Computed values

Task: estimate the r²SCAN result for K2HgS2 (I4/mmm).
Answer: calculated band gap 2.37 eV

Q: What does HSE06 give for AuCsI4 (P21/c, monoclinic)?
A: The calculated band gap is 1.74 eV.

Task: estimate the GW (G₀W₀@r²SCAN) result for La3NS3 (Pnma) (start: r²SCAN).
Answer: calculated band gap 2.36 eV

Task: estimate the HSE06 result for LaP5 (lanthanum pentaphosphide) (P21/m, monoclinic).
Answer: calculated band gap 0.44 eV

Q: What does r²SCAN+rVV10 give for ZrNCl (P213)?
A: The calculated band gap is 2.94 eV.
Experimentally, ZrNCl (R-3m) has a band gap of 3.0 eV.

Task: estimate the HSE06 result for In2Te3 (Cc).
Answer: calculated band gap 1.31 eV
Experimentally, In2Te3 (F-43m) has a band gap of 1.0 eV (298 K).

Q: What does HSE06 give for ordered Sr0.5Ca0.5SiN2 (Pc, monoclinic)?
A: The calculated band gap is 4.44 eV.

Task: estimate the HSE06 result for F2NU (Cmcm, orthorhombic).
Answer: calculated band gap 2.21 eV

Task: estimate the DD-r²SCANH with spin-orbit coupling result for P3Rb2 (Fmmm, orthorhombic).
Answer: calculated band gap 2.05 eV

Q: What does r²SCAN+U give for CrLa2O4 (I4/m, tetragonal)?
A: The calculated band gap is 1.89 eV.

Task: estimate the DD-r²SCANH with spin-orbit coupling result for anti-K2NiF4-type OSb2Sr4.
Answer: calculated band gap 1.72 eV

Task: estimate the r²SCANh result for BeH7LaMg (P1, triclinic).
Answer: calculated band gap 3.89 eV

Q: What does PBE give for Mn3Pd2Pt (P4/mmm)?
A: The calculated band gap is 0.00 eV.

Task: estimate the HSEsol result for AlAsSi3 (Cc, monoclinic).
Answer: calculated band gap 1.07 eV

Q: What does HSE06 give for TlRe3Te4Cl2 (P-1)?
A: The calculated band gap is 1.32 eV.

Q: What does r²SCAN+rVV10 give for B3Se2S3I4 (Pm) (no spin)?
A: The calculated band gap is 1.06 eV.

Task: estimate the HSEsol result for Li2PbF6 (lithium hexafluoroplumbate(IV)) (P42/mnm, tetragonal).
Answer: calculated band gap 5.72 eV

Q: What does HSE06 give for diopside (calcium magnesium disilicate) (C2/c, monoclinic)?
A: The calculated band gap is 7.01 eV.

Task: estimate the r²SCAN result for Ag3Sb4O13 (R3m).
Answer: calculated band gap 0.25 eV

Q: What does r²SCAN+U give for Ga2Mn5O8 (I-4, tetragonal)?
A: The calculated band gap is 1.21 eV.

Q: What does PBE give for I (Immm)?
A: The calculated band gap is 0.00 eV.
As measured, I2 (orthorhombic) has a band gap of 1.3 eV (approximate value).

Q: What does an optimally tuned hybrid with spin-orbit coupling give for RbK3Pt2Te4 (Pmm2)?
A: The calculated band gap is 1.84 eV.

Task: estimate the HSE06 result for ClIrTe (P3m1, trigonal).
Answer: calculated band gap 2.18 eV

Q: What does HSEsol give for Br2Cl4Mo (C2/m, monoclinic)?
A: The calculated band gap is 1.41 eV.